| formula | symmetry | case | method | remark | volume per atom [Å3/atom] | observed |
|---|---|---|---|---|---|---|
| CsPbBrCl2 | P4/mmm | -2% biaxial strain in the (100) plane | DFT (r2SCAN) | - | 37.0 | - |
| calcium copper phosphide Ca2Cu6P5 | I4/mmm, tetragonal | - | DFT-PBE | - | 15.3 | - |
| ordered Cd0.5Hg0.5Se | P-4m2, tetragonal | external pressure of 2 GPa | r²SCAN+D3(BJ) | - | 27.8 | - |
| Zr-Ta-Mn compound ZrTaMn | Imma, orthorhombic | - | PET-OMAD-S (machine-learned potential) | - | 16.7 | - |
| HfTiO4 | C2/m | -1.2% biaxial strain in the (001) plane | DFT-PBEsol | - | 12.4 | - |
| lead zinc tantalum phosphide Pb3ZnTaP4 | P-43m, cubic | external pressure of 8 GPa | DFT-PBEsol | - | 23.9 | - |
| B8N7P | Cm, monoclinic | +0.8% uniaxial strain parallel to [100] | DFT-PBE | - | 6.7 | - |
| ordered Hf0.75Ti0.25O2 | I-42m, tetragonal | - | PBE+SOC | - | 11.2 | - |
| tin chloride SnCl4 | P2/c, monoclinic | - | PBE+D3(BJ) | doubtful | 27.2 | - |
| B1 YN | - | - | DFT-PBE | - | 14.7 | volume = 14.50 Å³/atom (diffraction) |
| gallium arsenide Ga4As | P-43m, cubic | - | DFT (LDA) | - | 20.6 | - |
| ruthenium oxide RuO2 | P42/mnm, tetragonal | - | DFT-PBEsol | - | 10.3 | volume = 10.46 Å³/atom (diffraction) |
| Au2In3Sn | R-3m | R-3m order with 25% unlike pairs | PET-OMAD-S (machine-learned potential) | - | 23.6 | - |
| AuCNS | P63mc, hexagonal | - | PET-MAD-S 1.6 (machine-learned potential) | - | 21.4 | - |
| Mo-Ru compound MoRu | P-3m1, trigonal | - | DFT-PBE | - | 14.9 | - |
| scandium indium aluminum nitride ScInAlN3 | Imm2, orthorhombic | -1% uniaxial strain parallel to [001] | DFT-PBEsol | - | 10.7 | - |
| yttrium scandium nitride Y3Sc4N7 | Cm, monoclinic | biaxially strained by -3% in the (001) plane | DFT-PBE | - | 12.3 | - |
| ordered MnSe0.5Te0.5 | P2/m, monoclinic | -3% uniaxial strain parallel to [001] | PET-OMat-S (machine-learned potential) | - | 21.9 | - |
| La-Hg compound LaHg2 | P6/mmm, hexagonal | - | DFT-PBE | - | 27.0 | volume = 25.83 Å³/atom (diffraction) |
| La-Hf-Zr compound LaHf2Zr | Pmm2, orthorhombic | - | PET-OMat-S (machine-learned potential) | - | 25.4 | - |
| In2GaPAs2 | P3m1, trigonal | - | DFT-PBEsol | - | 25.4 | - |
| AgTiS2 | C2/m | - | DFT-PBEsol | - | 18.3 | - |
| vanadium tantalum carbide VTaC2 | R-3m, rhombohedral | +2.25% uniaxial strain parallel to [0001] | TPSS | - | 10.2 | - |
| indium iron fluoride InFeF6 | P42nm, tetragonal | - | PBE+U | - | 14.9 | - |